Calculated properties

With DFT (r2SCAN), we obtain for BaF6Te in Fdd2, no. 43 (uniaxial [010] strain of +1%) (remark: doubtful) a directionally averaged hole effective mass (harmonic mean) of 4.621 m_e.
Calculations on a 2D slab of Pt3S5Se (+0.75% in-plane biaxial strain) with HSE06@PBE yield a calculated minimum direct band gap of 2.646 eV.
With DFT (LDA), we obtain for a 2D slab of HfSSe an electron affinity (EA) of 5.32 eV.
Calculations on rock-salt titanium(IV) carbide in Fm-3m, no. 225 (at 10 gigapascals) with DFT (r2SCAN) yield a V/N of 9.8 Å³ per atom. Measurements on TiC (Fm-3m) at ambient pressure find a volume of 10.13 Å³/atom (diffraction).
With PBE+D4, we obtain for AlB3N4 in Imm2, no. 44 (at 2 gigapascals) an electron effective mass m* of 0.55 m_e.
With DFT (r2SCAN), we obtain for O6PbSr2Zr in Fm-3m, no. 225 (at 2.5 gigapascals) a calculated band gap of 3.35 eV.
With DFT-PBE, we obtain for N4PbSi2 in Cc, no. 9 a ⟨dNN⟩ (Pb site, 4-fold coordination) of 2.101 Å.
With DFT-PBEsol, we obtain for AsCdScTa in Pmmn, no. 59 a formation energy per atom of -0.19 eV atom⁻¹.
Calculations on cubic BaTiO3 in Pm-3m (+1.5% uniaxial strain along [110]) with WC yield a calculated band gap of 1.68 eV. When unstrained BaTiO3 (Pm-3m) is measured, the band gap is 3.41 eV (thermal gap from high-temperature equilibrium conductivity (above 600 C), conductivity minimum vs PO2).
With PBE+D3(BJ), we obtain for MoO4W in P-6m2, no. 187 (-1% (0001) biaxial strain) a calculated band gap of 0.67 eV.
With PET-OMAD-S (machine-learned potential), we obtain for AsIn3Sb2 in P3m1, no. 156 a formation energy per atom of -0.09 eV atom⁻¹.
Calculations on strontium titanium trioxide in Imma, no. 74 (-1.6% (001) biaxial strain) with DFT (LDA) yield a V/N of 11.3 Å³ per atom. Measurements on unstrained SrTiO3 (Pm-3m) find a volume of 11.91 Å³/atom (diffraction).
Calculations on N6TiZr5 in C2/m, no. 12 (uniaxial [001] strain of +3%) with DFT-PBEsol yield a V/N of 11.6 Å³ per atom.
With DFT (r2SCAN), we obtain for monoclinic hafnium(IV) oxide in P21/c, no. 14 a calculated minimum direct band gap of 4.653 eV. In the lab, it shows a smallest direct gap of 5.61 eV (monoclinic, powder, 300 K, diffuse reflectance).
With DFT-PBEsol, we obtain for In4AlP3As2 in R3m a calculated band gap of 0.35 eV.
Calculations on Al4GaP5 in Imm2, no. 44 with DFT (LDA) yield a V/N of 20.0 Å³ per atom.